Formula & Symmetry & System & Method & Remark & Result & measured \\
\hline
tetragonal CuLi$_{2}$RbO$_{2}$ & I4mm, no. 107 & - & MACE-MPA-0 (machine-learned potential) & doubtful: it relaxed to a cell whose proportions differ from the given one's by over 8% & shear modulus (Hill average) 15.22 GPa; Young's modulus (Hill average) 41.62 GPa; Poisson's ratio (Hill average) 0.368 & - \\
wurtzite GaAs & - & - & MACE-MPA-0 (machine-learned potential) & - & shear modulus (Hill average) 31.75 GPa; Young's modulus (Hill average) 82.06 GPa; energy relative to the zinc blende structure -0.04 meV/atom & GaAs (F-43m): shear modulus = 46.6 GPa, Young's modulus = 119 GPa (single crystal) \\
rhombohedral Mn$_{2}$FeAgO$_{6}$ & R3, no. 146 & - & SevenNet-l3i5 (machine-learned potential) & - & shear modulus (Hill average) 42.33 GPa; Young's modulus (Hill average) 115.5 GPa; elastic constant C11 222.8 GPa; elastic constant C12 116.3 GPa; elastic constant C13 101.2 GPa; elastic constant C33 202.9 GPa & - \\
rhombohedral GaSc$_{2}$YN$_{4}$ & R3m, no. 160 & - & PET-OMAD-S (machine-learned potential) & - & shear modulus (Hill average) 90.39 GPa; Young's modulus (Hill average) 234.1 GPa; elastic constant C11 352.2 GPa; elastic constant C12 127.1 GPa; elastic constant C13 94.38 GPa; elastic constant C33 374.4 GPa & - \\
trigonal MgGeN$_{2}$ & P3m1, no. 156 & - & PBE & - & shear modulus (Hill average) 70.13 GPa; Young's modulus (Hill average) 177.8 GPa; elastic constant C11 234.3 GPa; elastic constant C12 88.34 GPa; elastic constant C13 59.20 GPa; elastic constant C33 268.1 GPa & - \\
Ga4AlP3As2 & Cm & - & PET-OMAD-S (machine-learned potential) & - & shear modulus (Hill average) 41.52 GPa; Young's modulus (Hill average) 104.7 GPa; Poisson's ratio (Hill average) 0.261; Vickers hardness (empirical estimate) 6.269 GPa; longitudinal speed of sound in a polycrystal 5.459 km/s; transverse speed of sound in a polycrystal 3.105 km/s & - \\
tetragonal InScN$_{2}$ & P-4m2, no. 115 & - & PET-OMat-S+D3(BJ) (machine-learned potential) & - & shear modulus (Hill average) 44.41 GPa; Young's modulus (Hill average) 119.8 GPa; elastic constant C11 218.8 GPa; elastic constant C12 69.60 GPa; elastic constant C13 110.9 GPa; elastic constant C33 167.3 GPa & - \\
orthorhombic ZnMgSi$_{4}$O$_{10}$ & Amm2, no. 38 & - & r2SCAN & - & shear modulus (Hill average) 91.30 GPa; Young's modulus (Hill average) 237.1 GPa; Poisson's ratio (Hill average) 0.299; longitudinal speed of sound in a polycrystal 8.978 km/s; transverse speed of sound in a polycrystal 4.810 km/s & - \\
cubic In$_{2}$Au & Fm-3m, no. 225 & - & CHGNet 0.3.0 (machine-learned potential) & - & shear modulus (Hill average) 3.03 GPa; Young's modulus (Hill average) 8.88 GPa; elastic constant C11 45.91 GPa; elastic constant C12 38.34 GPa; elastic constant C44 2.62 GPa; Poisson's ratio (Hill average) 0.464 & - \\
NaLiSe2 & P63/mmc & - & SevenNet-l3i5 (machine-learned potential) & - & shear modulus (Hill average) 4.41 GPa; Young's modulus (Hill average) 12.39 GPa; elastic constant C11 29.69 GPa; elastic constant C12 26.22 GPa; elastic constant C13 9.72 GPa; elastic constant C33 47.28 GPa & - \\
trigonal Al$_{2}$GaP$_{3}$ & P3m1, no. 156 & - & PBEsol & - & shear modulus (Hill average) 47.92 GPa; Young's modulus (Hill average) 121.2 GPa; elastic constant C11 159.1 GPa; elastic constant C12 54.27 GPa; elastic constant C13 44.77 GPa & - \\
tetragonal Sc$_{3}$InN$_{4}$ & P4/mmm, no. 123 & cell parameters taken from YSc$_{3}$N$_{4}$ & PET-OMat-S (machine-learned potential) & - & shear modulus (Hill average) 110.8 GPa; Young's modulus (Hill average) 269.0 GPa; elastic constant C11 327.9 GPa; elastic constant C12 35.20 GPa; elastic constant C13 105.2 GPa; elastic constant C33 261.6 GPa & - \\
monoclinic RuWN$_{2}$ & Cc, no. 9 & - & PET-OMat-S (machine-learned potential) & - & shear modulus (Hill average) 82.27 GPa; Young's modulus (Hill average) 219.1 GPa; Poisson's ratio (Hill average) 0.332; longitudinal speed of sound in a polycrystal 5.164 km/s; transverse speed of sound in a polycrystal 2.592 km/s; elastic Debye temperature 393.9 K & - \\
orthorhombic NiPd$_{3}$FeMn$_{3}$ & Imm2, no. 44 & - & PET-OMat-S (machine-learned potential) & not the ground state & shear modulus (Hill average) 52.76 GPa; Young's modulus (Hill average) 139.4 GPa & - \\
wurtzite InP & P63mc & - & PBE & - & shear modulus (Hill average) 30.82 GPa; Young's modulus (Hill average) 78.83 GPa; elastic constant C11 104.0 GPa; elastic constant C12 42.23 GPa; elastic constant C13 30.78 GPa & InP (F-43m): shear modulus = 34.3 GPa (isotropic average of measured elastic constants), Young's modulus = 95 GPa (polycrystal) \\
monoclinic AlGaInP$_{3}$ & Cm, no. 8 & - & PET-OMAD-S+D3(BJ) (machine-learned potential) & - & shear modulus (Hill average) 36.91 GPa; Young's modulus (Hill average) 96.05 GPa; Poisson's ratio (Hill average) 0.301; Vickers hardness (empirical estimate) 5.573 GPa; longitudinal speed of sound in a polycrystal 5.721 km/s; transverse speed of sound in a polycrystal 3.052 km/s & - \\
BaCaSn$_{2}$O$_{6}$ & P4/mmm & - & PBE & - & shear modulus (Hill average) 81.03 GPa; Young's modulus (Hill average) 203.8 GPa; elastic constant C11 261.8 GPa; elastic constant C12 83.83 GPa; elastic constant C13 75.13 GPa & - \\
rhombohedral InCdYO$_{4}$ & R3m, no. 160 & - & SevenNet-0 (machine-learned potential) & - & shear modulus (Hill average) 28.62 GPa; Young's modulus (Hill average) 79.11 GPa; elastic constant C11 173.1 GPa; elastic constant C12 128.1 GPa; elastic constant C13 64.48 GPa; elastic constant C33 161.3 GPa & - \\
6H-GeC & - & initial symmetry P63mc, configuration 1 & PET-MAD-S 1.6+D3(BJ) (machine-learned potential) & - & shear modulus (Hill average) 151.1 GPa; Young's modulus (Hill average) 356.0 GPa; energy relative to the P3m1 structure -1.28 meV/atom; Poisson's ratio (Hill average) 0.178; Vickers hardness (empirical estimate) 22.81 GPa; longitudinal speed of sound in a polycrystal 8.050 km/s & - \\
hexagonal KLaO$_{2}$ & P6$_{3}$/mmc, no. 194 & - & SevenNet-0 (machine-learned potential) & - & shear modulus (Hill average) 26.80 GPa; Young's modulus (Hill average) 72.91 GPa; elastic constant C11 139.6 GPa; elastic constant C12 65.82 GPa; elastic constant C13 46.95 GPa; elastic constant C33 186.1 GPa & - \\
hexagonal diamond Sn & - & - & GFN1-xTB (tight binding) & - & shear modulus (Hill average) 20.73 GPa; Young's modulus (Hill average) 55.54 GPa; elastic constant C11 88.04 GPa; elastic constant C12 46.34 GPa; elastic constant C13 39.33 GPa; elastic constant C33 94.27 GPa & Sn (I41/amd): Young's modulus = 55 GPa (polycrystal, rolled); Sn (β, I41/amd): shear modulus = 18 GPa \\
trigonal W$_{2}$SeTe$_{3}$ & P3m1, no. 156 & - & rev-vdW-DF2 & - & shear modulus (Hill average) 30.79 GPa; Young's modulus (Hill average) 74.26 GPa; elastic constant C11 143.4 GPa; elastic constant C12 30.14 GPa; elastic constant C13 11.66 GPa & - \\
rhombohedral SnNiO$_{3}$ & R3c, no. 161 & - & rigid-ion Morse (force field) & - & shear modulus (Hill average) 100.4 GPa; Young's modulus (Hill average) 255.4 GPa; elastic constant C11 317.9 GPa; elastic constant C12 118.7 GPa; elastic constant C13 125.3 GPa; elastic constant C33 310.0 GPa & - \\
rhombohedral NbTa$_{2}$TiC$_{4}$ & R3m, no. 160 & - & PET-MAD-S 1.6 (machine-learned potential) & - & shear modulus (Hill average) 156.4 GPa; Young's modulus (Hill average) 386.1 GPa; elastic constant C11 439.8 GPa; elastic constant C12 119.9 GPa; elastic constant C13 167.0 GPa; elastic constant C33 391.9 GPa & - \\